Within PBEsol, stannite-type CuGaS$_4$Zn$_2$ is found to have a cell length a of 5.324 angstrom, a lattice constant c of 10.59 angstrom, a calculated density of 4.340 g cm⁻³, an average nearest-neighbour interatomic distance of 2.289 angstrom and an avg. distance from Zn to its 4 NNs of 2.319 angstrom. Experiment gives it a = 5.363, c = 10.587 Å (299 K, diffraction). $\mathrm{Au_{Pt}}$ in IrPt (Pmmn, #59) (1 out of 16) was studied in PBEsol, where its cell length a equals 2.751 angstrom, its b-axis lattice constant equals 3.860 angstrom, its lattice constant c equals 5.498 angstrom, its mean dopant-site bond length (CN = 12) equals 2.772 angstrom and its volume change per atom equals 0.409 %. Within PBEsol, AsClGa$_2$ (Pmn2$_1$, #31) is found to have a cell length a of 3.965 angstrom, a b-axis lattice constant of 8.435 angstrom, a lattice constant c of 5.018 angstrom, a calculated density of 4.944 g cm⁻³, an average nearest-neighbour interatomic distance of 2.422 angstrom and a minimum nearest-neighbour distance of 2.379 angstrom. Within PBEsol, Al$_2$Ga$_3$Sb$_5$ (Cm, #8) is found to have a cell length a of 7.516 angstrom, a b-axis lattice constant of 4.342 angstrom and a lattice constant c of 17.86 angstrom. Within rVV10, $\mathrm{Sn_{Sb}}$ in GaGe$_2$SbTe$_5$ (P3m1, #156) (1 out of 4) is found to have a cell length a of 4.269 angstrom, a lattice constant c of 17.03 angstrom, a mean dopant-site bond length (CN = 6) of 3.159 angstrom and a volume change per atom of -0.239 %. Mo4S3Te5 (P3m1) was studied in rev-vdW-DF2, where its cell length a equals 3.393 angstrom and its lattice constant c equals 26.70 angstrom. H substituting for O (site 2 of 5) in W3ReO12 (P4/mmm) (1 in 24) was studied in r2SCAN, where its cell length a equals 7.588 angstrom, its lattice constant c equals 3.791 angstrom, its mean dopant-site bond length (CN = 2) equals 1.921 angstrom and its volume change per atom equals -0.361 %. Within PBEsol, titanium dioxide (P6$_2$22, #180) is found to have a cell length a of 5.715 angstrom, a lattice constant c of 6.280 angstrom, a calculated density of 2.240 g cm⁻³, an average nearest-neighbour interatomic distance of 1.810 angstrom and a minimum nearest-neighbour distance of 1.810 angstrom. Experimentally, TiO2 (rutile, P42/mnm) has a density of 4.2 g/cm³ (293 K). GeSe$_6$Sn$_2$ (C2/m, #12) was studied in PBE+D3(BJ), where its cell length a equals 13.66 angstrom, its b-axis lattice constant equals 3.767 angstrom and its lattice constant c equals 8.877 angstrom. Within PBEsol, $\mathrm{B_{C}}$ (site 3 of 7) in C$_7$Si$_6$Ti (R3m, #160) (x_B = 4.76%) is found to have a cell length a of 3.121 angstrom, a lattice constant c of 53.77 angstrom, a mean dopant-site bond length (CN = 4) of 1.996 angstrom and a volume change per atom of 0.954 %. Cd substituting for Sb (next to 1 Se and 5 Te) in a sheet of Bi2Sb2SeTe5 (1 in 4) was studied in PBEsol, where its cell length a equals 4.225 angstrom, its b-axis lattice constant equals 7.323 angstrom, its thickness excluding van der Waals radii equals 7.440 angstrom, its mean dopant-site bond length (CN = 6) equals 3.042 angstrom and its relative change in area per atom equals -0.819 %. $\mathrm{Zn_{Ga}}$ in zincblende gallium arsenide (F$\bar{4}$3m, #216) (1 out of 16) was studied in PBE, where its cell length a equals 5.761 angstrom, its mean dopant-site bond length (CN = 4) equals 2.465 angstrom and its volume change per atom equals -0.351 %. Within PBE+D3(BJ), Bi$_2$SSb$_2$SeTe$_4$ (Cm, #8) is found to have a cell length a of 19.59 angstrom, a b-axis lattice constant of 4.231 angstrom, a lattice constant c of 7.330 angstrom, a calculated density of 7.068 g cm⁻³, an average nearest-neighbour interatomic distance of 2.951 angstrom and an angle β between the conventional lattice vectors a and c of 97.17 °. GeSi$_7$ (R3, #146) was studied in PBEsol, where its cell length a equals 9.394 angstrom and its lattice constant c equals 5.745 angstrom. $\mathrm{Pb_{Ti}}$ in CNTi$_2$ (R$\bar{3}$m, #166) (1 out of 14) was studied in PBE, where its cell length a equals 3.076 angstrom, its lattice constant c equals 15.10 angstrom, its mean dopant-site bond length (CN = 6) equals 2.303 angstrom and its volume change per atom equals 4.346 %. Within PBEsol, Cd substituting for Cu in YCu (Pm-3m) (1 in 16) is found to have a cell length a of 3.442 angstrom, a mean dopant-site bond length (CN = 8) of 3.071 angstrom and a volume change per atom of 1.476 %. Ge substituting for Pd in AuPdSn2 (P-3m1) (1 in 9) was studied in PBE, where its cell length a equals 4.269 angstrom, its lattice constant c equals 5.672 angstrom, its mean dopant-site bond length (CN = 8) equals 2.866 angstrom and its volume change per atom equals 1.375 %. 2H delafossite silver cobalt oxide was studied in PBEsol, where its cell length a equals 2.843 angstrom, its lattice constant c equals 12.24 angstrom, its calculated density equals 7.706 g cm⁻³, its average nearest-neighbour interatomic distance equals 1.949 angstrom and its minimum nearest-neighbour distance equals 1.894 angstrom. $\mathrm{In_{Ge}}$ (6-fold site) in Ge$_3$N$_8$SiSn$_2$ (Cm, #8) (1 out of 6) was studied in PBEsol, where its cell length a equals 10.42 angstrom, its b-axis lattice constant equals 5.993 angstrom, its lattice constant c equals 6.052 angstrom, its mean dopant-site bond length (CN = 6) equals 2.171 angstrom and its volume change per atom equals 2.801 %. Within r2SCAN, SSeZn$_2$ (R3m, #160) is found to have a cell length a of 3.906 angstrom and a lattice constant c of 38.33 angstrom. Within r2SCAN, $\mathrm{P_{Si}}$ (site 1 of 7) in Si$_7$Sn (P3m1, #156) (1 out of 28) is found to have a cell length a of 3.928 angstrom, a lattice constant c of 12.94 angstrom, a mean dopant-site bond length (CN = 4) of 2.380 angstrom and a volume change per atom of -0.472 %. face-centered cubic barium was studied in r2SCAN, where its cell length a equals 6.451 angstrom, its calculated density equals 3.397 g cm⁻³, its average nearest-neighbour interatomic distance equals 4.562 angstrom and its minimum nearest-neighbour distance equals 4.562 angstrom. In the lab, Ba (cubic, Im-3m) shows a density of 3.62 g/cm³. Si$_2$VY (Pmc2$_1$, #26) was studied in PBE, where its cell length a equals 3.759 angstrom, its b-axis lattice constant equals 5.382 angstrom, its lattice constant c equals 6.895 angstrom, its calculated density equals 4.667 g cm⁻³, its average nearest-neighbour interatomic distance equals 2.537 angstrom and its minimum nearest-neighbour distance equals 2.380 angstrom. Within r2SCAN, CsKHCl (P4mm) is found to have a cell length a of 4.414 angstrom and a lattice constant c of 7.007 angstrom.